crystal & symmetry & system & functional & remark & highest-frequency Γ mode without LO–TO splitting [cm-1] & measured \\
\hline
CrMnTe2 & Pnnm & - & PET-OMat-S (machine-learned potential) & without LO-TO splitting & 188 & - \\
wurtzite InSb & #186 & (0001)-plane biaxial strain: -1.5%, cell clamped out of plane & PET-OMAD-S+D3(BJ) (machine-learned potential) & without LO-TO splitting & 190 & unstrained InSb (F-43m): highest zone-centre phonon = 179.5 cm⁻¹ (300 K, THz-TDS and far-FTIR reflectivity) \\